monoclinic ordered W$_{0.5}$Mo$_{0.5}$O$_{3}$ [Pm, no. 6], two-dimensional crystal, 2 ML | rev-vdW-DF2 (remark: doubtful) | electron affinity: 8.37 eV
antifluorite Li2S [Fm-3m], (110) surface, 6.0 Å film | DFT-r2SCAN | electron affinity: 1.88 eV
β-MgCl2 [P-3m1], sheet, 2 layers | PBE0 | electron affinity: 1.64 eV
hexagonal Ba$_{2}$Ag$_{2}$PBi [P$\bar{6}$m2, no. 187], (11$\bar{2}$0) surface, 4.7 Å thick film | DFT-PBEsol | electron affinity: 2.79 eV
trigonal Al$_{2}$InN$_{3}$ [P3m1, no. 156], (11$\bar{2}$0) surface, 6.5 Å thick film | PBE+D3 | electron affinity: 3.98 eV
wurtzite InN [P63mc], (11-20) surface, 8.8 Å film | DFT-PBE | electron affinity: 5.02 eV [expt.: InN (P63mc): electron affinity 5.8 eV (approximate value)]
trigonal Cd2AsBr(11-20) [P3m1], 6.7 Å thick | DFT-PBE | electron affinity: 4.16 eV
w-BN [P63mc], (10-10) surface, 8.8 Å film | HSEsol | electron affinity: 2.07 eV [expt.: BN (cubic, F-43m): electron affinity -0.3 eV]
tetragonal sodium rhenate(VII) [I4$_{1}$/a, no. 88], (0 0 1) surface, 5.8 Å thick film | HSE06@PBE | electron affinity: 3.80 eV
alpha-cristobalite SiO2 [P41212], (100) surface, 5.0 Å film | DFT (LDA) | electron affinity: 3.35 eV [expt.: SiO2 (phase not stated): electron affinity 0.9 eV]
monoclinic rubidium germanium trichloride [P2$_{1}$/m, no. 11], (1 0 0) surface, 21.9 Å thick film | HSE06@PBE | electron affinity: 1.80 eV
monoclinic HfAgRbTe$_{3}$ [P2$_{1}$/m, no. 11], (0 1 0) surface, 12.5 Å thick film | DFT-PBE | electron affinity: 3.50 eV
vacancy-ordered double perovskite rubidium hexachlorostannate(IV) [Fm$\bar{3}$m, no. 225], (1 1 1) surface, 5.8 Å thick film | PBE0@PBE | electron affinity: 3.25 eV
tetradymite-type Bi$_{2}$SeTe$_{2}$, two-dimensional crystal, 2 ML | r2SCAN+D3(BJ) | electron affinity: 4.54 eV
ε-indium(II) selenide, two-dimensional crystal, 1-layer | rSCAN | electron affinity: 4.28 eV [expt.: InSe (layered, R3m): electron affinity 4.45 eV (few layers)]
monoclinic aluminum orthoniobate, (1 0 0) surface, 11.7 Å thick film | DFT-HSE06 | electron affinity: 3.89 eV
MgO [F-43m], (110) surface, 8.2 Å film | HSE06@PBE | electron affinity: 2.46 eV [expt.: MgO (Fm-3m): electron affinity 1 eV]
CsCl-type CsI [Pm-3m], (110) surface, 9.6 Å film | DFT (LDA) | electron affinity: 1.82 eV [expt.: CsI (Pm-3m): electron affinity 0.1 eV]
LiSn2As2, (11-20) film, about 8 Å thick, with Zn for the outermost Sn | DFT-PBE | electron affinity: 4.32 eV
orthorhombic LiC [Immm, no. 71], (0 1 0) surface, 12.0 Å thick film | DFT-PBEsol | electron affinity: 3.60 eV
rhombohedral carbon [R$\bar{3}$, no. 148], (10$\bar{1}$1) surface, H-capped slab of thickness 3.9 Å | HSE06@PBE | electron affinity: 0.83 eV
BaS [P63/mmc], (11-20) surface, 4.4 Å film | DFT-PBE | electron affinity: 2.23 eV [expt.: BaS (cubic, Fm-3m): electron affinity 0.84 eV (800 K)]
GaAlN2 [P3m1], (11-20) surface, 9.4 Å film | HSE06@PBE | electron affinity: 3.11 eV
WTe2, sheet | LAK | electron affinity: 3.24 eV